Calculated properties

Crystal  Space group  System  Theory  Remark  Result  measured
orthorhombic SnGeSe2  Pmc2_1, orthorhombic  two-dimensional (2D) nanosheet, 3 layers  rev-vdW-DF2  doubtful  ionization potential 4.95 eV  -
cubic ReSTe  F-43m, cubic  (001) surface, 10.0 Å film  DFT (LDA)  doubtful: it includes the strain energy of another functional's geometry  surface energy 0.83 J/m²  -
rhombohedral InVC2  R3m, rhombohedral  (11-20) surface, 8.5 Å film  PET-OMat-S (machine-learned potential)  -  surface energy 1.38 J/m²  -
antifluorite Na2S  Fm-3m, cubic  -  DFT-PBE  -  volume 23.5 Å³ per atom  volume = 23.39 Å³/atom (diffraction)
monoclinic Ga3AlAs4  Cm, monoclinic  -  DFT-PBE  -  energy of formation -0.38 eV per atom  -
trigonal In2GaAl3N6  P3m1, trigonal  neutral hydrogen interstitial defect, 36-atom cell, from the pure elements  PBE+D3(BJ)  doubtful: it includes the strain energy of another functional's geometry  defect formation energy 1.36 eV  -
monoclinic Mo3ReS5Te3  Cm, monoclinic  two-dimensional (2D) nanosheet, 2 layers  DFT-PBEsol  -  density of states within about 0.2 eV of the Fermi level 0.366 states/eV per atom  -
1T-HfSe2  P-3m1, trigonal  two-dimensional (2D) nanosheet, 4 layers  PET-OMat-S+D3(BJ) (machine-learned potential)  -  cleavage energy 0.45 J/m²  -
monoclinic CuAlSSe  Cc, monoclinic  -  DFT-PBE  -  hole mass (harmonic mean over directions) 0.492 m_e  -
trigonal Ga2AlP2Sb  P3m1, trigonal  (11-20) surface, 4.1 Å film  DFT-PBE  -  electron affinity 3.66 eV  -
orthorhombic Sb2Se3  Pnma, orthorhombic  two-dimensional (2D) nanosheet, 1 layer  PBE+D3(BJ)  -  electron affinity 4.36 eV  Sb2Se3 (Pnma): electron affinity = 4.15 eV
rhombohedral GeSi7  R3, rhombohedral  arsenic replacing germanium, 1 in 4  DFT (LDA)  doubtful: it includes the strain energy of another functional's geometry  substitution energy 0.11 eV  -
triclinic Sb4Se3Te3  P-1, triclinic  (110) surface, 14.0 Å film  DFT-HSE06  -  theoretical band gap 0.73 eV  bulk Sb2Se1.5Te1.5 (alloy): optical gap = 0.09 eV (optical properties)
rhombohedral RuCuAl4  R-3m, rhombohedral  neutral ruthenium vacancy, 24-atom cell  DFT-PBEsol  -  mean outward shift of the defect site's first shell of neighbours 0.012 Å; largest shift of a host atom 0.028 Å  -
B1 PbS  -  (110) surface, 4.3 Å film  DFT-HSE06  -  ionization potential 5.29 eV  PbS (Fm-3m): ionisation energy = 5 eV (photoemission threshold)
M'-YTaO4  P2/c  -  DFT-HSE06  -  theoretical band gap 5.60 eV  optical gap = 5.1 eV (at an unstated temperature, from absorption and luminescence, on a powder)
orthorhombic AuCuSn2  Pnnm, orthorhombic  (001) surface, 6.4 Å film  SevenNet-l3i5 (machine-learned potential)  -  surface energy 0.56 J/m²  -
ε-Au3In  -  (100) surface, 9.4 Å film  DFT-PBE  doubtful: it includes the strain energy of another functional's geometry  surface energy 0.45 J/m²  -
monoclinic Mo2CoS4  C2/m, monoclinic  (001) surface, 10.8 Å film  DFT-PBE  -  surface energy 1.75 J/m²  -
hexagonal Pd2Si  -  (10-10) surface, 11.2 Å film  revPBE  doubtful: it includes the strain energy of another functional's geometry  surface energy 1.36 J/m²  -
monoclinic MoP2  C2/m, monoclinic  (100) surface, 14.7 Å film  DFT-PBEsol  -  surface energy 1.74 J/m²  -
wurtzite GaSb  P6_3mc, hexagonal  (10-10) surface, 11.2 Å film  DFT (LDA)  -  electron affinity 4.15 eV  GaSb (cubic, F-43m): electron affinity = 4.06 eV (300 K)
WGeSi  I4mm  Al substituting for Ge, 1 in 9  DFT-PBE  -  substitution energy -0.67 eV  -
rhombohedral Cd2HgZn2S5  R3m, rhombohedral  -  DFT-PBE  without LO-TO splitting  top optical phonon 317 cm⁻¹  -
Ba2SrTi3O9  P4mm  neutral O vacancy (site 4 of 6), 30-atom cell  DFT-PBEsol  doubtful: the moment doesn't fit the electron count, so bands are partly filled on this k-mesh  net spin moment of the cell 0.884 μB; largest spin moment on one atom 0.081 μB  -
trigonal ZrSeTe  P3m1, trigonal  neutral selenium on the zirconium site, 27-atom cell  PBE+D3(BJ)  -  density of states within about 0.4 eV of the Fermi level 0.232 states/eV per atom  -
CuPt-ordered InGaAs2  R3m, rhombohedral  (11-20) surface, 10.6 Å film  HSEsol  -  theoretical smallest direct gap 1.270 eV  bulk Ga0.5In0.5As (alloy, F-43m): band gap = 0.75 eV
Sb2STe2  R3m  -  PBE+D3  -  hole mass (harmonic mean over directions) 0.150 m_e  -
monoclinic Mn2IrPt  C2/m, monoclinic  -  DFT (LDA)  not the ground state  theoretical band gap 0.00 eV  -
rhombohedral ScBi2FeO6  R3, rhombohedral  neutral iron on the bismuth site (site 2 of 2), 30-atom cell, from the pure elements  DFT-r2SCAN  not the ground state; doubtful: it includes the strain energy of another functional's geometry  defect formation energy 0.52 eV  -
ε-TaN  P-62m, hexagonal  (10-11) surface, 9.7 Å film  DFT-PBE  -  work function 4.11 eV  TaN (phase not stated): work function = 4.3 eV (film, approximate, gate metal)
rhombohedral SrPbCl4  R-3m, rhombohedral  (11-20) surface, 10.0 Å film  DFT-PBE  -  theoretical smallest direct gap 4.156 eV  -